layered perovskite KLaTiO4: theory against experiment

Lattice constant a. Calculations give 3.839 Å with r2SCAN and 3.819 Å with PBEsol. Experiment gives 3.842 Å (298 K, X-ray powder diffraction) and 3.841 Å (298 K, diffraction).

Lattice constant c. Calculations give 13.41 Å with PBEsol and 13.49 Å with r2SCAN. Experiment gives 13.47 Å (298 K, diffraction).

Volume. Calculations give 15 Å³/atom with revPBE, 14.43 Å³/atom with TPSS, 14.53 Å³/atom with PBE, 14.19 Å³/atom with r2SCAN, 14.58 Å³/atom with PET-OMat-S (machine-learned potential), 14.62 Å³/atom with MACE-MPA-0 (machine-learned potential), 14.16 Å³/atom with AM05, 14.57 Å³/atom with CHGNet 0.3.0 (machine-learned potential), 14.16 Å³/atom with PET-MAD-S 1.6 (machine-learned potential), 13.97 Å³/atom with PBEsol, 14.58 Å³/atom with SevenNet-0 (machine-learned potential), 14.15 Å³/atom with HSE06, 13.53 Å³/atom with LDA and 14.01 Å³/atom with r²SCAN+rVV10. Experiment gives 14.20 Å³/atom (298 K, diffraction).